[rev-vdW-DF2] Y4AsBi3 (space group Cmmm): calculated band gap = 0.0 eV
[TASK] barium triselenide (space group P-42_1m): calculated band gap = 1.7 eV [experiment: band gap 1.6 eV (powder, optical absorption edge)]
[r²SCAN+rVV10] TiRuCoP2 (space group I-4m2): calculated band gap = 0.0 eV
[AM05] HfTi2Re (space group Immm): calculated band gap = 0.0 eV
[LDA] RhAuSn2 (space group P-3m1), in the unit cell of NiAuSn2: calculated band gap = 0.0 eV
[r2SCAN] ordered Ge0.75Si0.25 (space group P-4m2): calculated band gap = 0.5 eV
[HSE06] In3Al2GaSb6 (space group P31m), (0001) plane strained biaxially by +1.5%, remaining dimensions unchanged: calculated band gap = 0.6 eV
[HSE06] zinc metastannate (space group C2/m): calculated band gap = 2.7 eV [experiment: ZnSnO3 (R-3): band gap 3.7 eV (powder, optical absorption)]
[HSE06+D3(BJ)] delta-GaSe (space group P63mc): calculated band gap = 1.9 eV [experiment: GaSe (P63mc): band gap 3.5 eV (film, 1 layer, 77 K, scanning tunnelling spectroscopy)]
[optPBE-vdW] InGaAsSb (space group P4mm), -0.75% biaxial strain in the (001) plane: calculated band gap = 0.0 eV
[HSE06] BaSrCa2O4 (space group Cmmm): calculated band gap = 4.1 eV
[r2SCAN] CsBa2TaO5 (space group Immm), in the unit cell of RbBa2TaO5: calculated band gap = 3.6 eV
[MS-PBEl] Ta2Nb2VN5 (space group P3m1): calculated band gap = 0.0 eV
[HSE06] RbKBr2F2 (space group Cmcm): calculated band gap = 3.3 eV
[HISS] Hg2Cd2S3Te (space group R3m): calculated band gap = 0.2 eV
[PBEsol] ordered Sc0.25Al0.75N (space group P3m1), under biaxial strain of -2% in the (0001) plane: calculated band gap = 2.9 eV
[rev-vdW-DF2] InAu2Sb (space group Pm), [010] axis strained uniaxially by +0.75%: calculated band gap = 0.0 eV
[HISS] RuIn3 (space group P4_2/mnm), [110] axis strained uniaxially by +0.8%: calculated band gap = 0.6 eV
[r²SCAN0] Ag2Cu2TiTe4 (space group I-42m), under biaxial strain of +0.75% in the (001) plane: calculated band gap = 2.4 eV
[vdW-DF-cx] TlGa3Al2As6 (space group P3m1), in the unit cell of TlGa3Al2P6 (remark: doubtful: the gap is so narrow that the bands may be crossed or inverted): calculated band gap = 0.1 eV
[HSE06] Ba2MgTeO6 (space group Fm-3m): calculated band gap = 4.1 eV
[HSE12s] B20 RuGe (space group P213), +2% uniaxial strain along [111], other dimensions held: calculated band gap = 0.6 eV [experiment: unstrained RuGe (B20 cubic, P213): band gap 0.15 eV (ceramic, electrical resistivity)]
[HSE06] TaCu5Al4 (space group P4/mmm), in the unit cell of TaRu5Al4: calculated band gap = 0.0 eV
[HSE06] Hf2ZrTiN4 (space group Pmm2): calculated band gap = 0.0 eV